First-principles data

PdNi3Sn2Si2 (Pm)
functional: PBE
ΔH_f: -0.30 eV/atom

rhombohedral BaCaF2Br2 (R3m)
functional: PBE+D3
CBM effective mass: 0.51 m0

monoclinic HgCdSeTe (Pm)
functional: WC
calculated electronic band gap: 0.00 eV

trigonal Al3P2As (P3m1), +2.4% (0001) biaxial strain
functional: PBE0@PBE
calculated lowest direct band-gap energy E_dir: 3.451 eV

rhombohedral ordered AlTe0.5Se0.5 (R3m)
functional: MACE-MPA-0+D3(BJ) (machine-learned potential)
ΔH_f: -0.45 eV/atom

cubic LiI (Fm-3m), at 3 GPa
functional: GW (G0W0@PBE)
calculated electronic band gap: 6.01 eV
experimental value: LiI (Fm-3m) at ambient pressure: band gap = 6.4 eV

trigonal Mn2ZnHgSb4 (P-3m1)
functional: MACE-MPA-0 (machine-learned potential)
remark: not the ground state
lowest q = 0 optical phonon frequency ν_opt (minus sign if imaginary): 18.62 cm⁻¹

Bi2FeAlO6 (C2/m)
functional: LAK
remark: doubtful: it includes the strain energy of another functional's geometry
ΔH_f: -1.73 eV/atom

rhombohedral Na4PbCTe (R3m)
functional: PBE
ΔH_f: 0.08 eV/atom

Ca2CuO2Br2, atomically thin sheet, isotropic in-plane strain of +1.6%
functional: LDA
lowest q = 0 optical phonon frequency ν_opt (minus sign if imaginary): 58.20 cm⁻¹

TaWCr3Fe (P-3m1)
functional: PBE
highest spin magnetic moment among all atomic sites: 1.040 Bohr magnetons

rhombohedral VCr2AlO6 (R3), +1% (0001) biaxial strain
functional: r2SCAN+rVV10
remark: not the ground state
magnetic moment per atom: 0.80 μB/atom

tetragonal Cs2SnPbCl6 (P4/mmm), +1% (001) biaxial strain
functional: HSE06
calculated lowest direct band-gap energy E_dir: 1.781 eV

hexagonal WGe (P-6m2)
functional: PBEsol
atomic volume: 15.6 Å3/atom

tetragonal AuCuBi (P4/nmm)
functional: PBE
remark: doubtful: it includes the strain energy of another functional's geometry
ΔH_f: 0.08 eV/atom

TiNb4Ru5 (P4/mmm)
functional: PET-OMAD-S (machine-learned potential)
atomic volume: 15.2 Å3/atom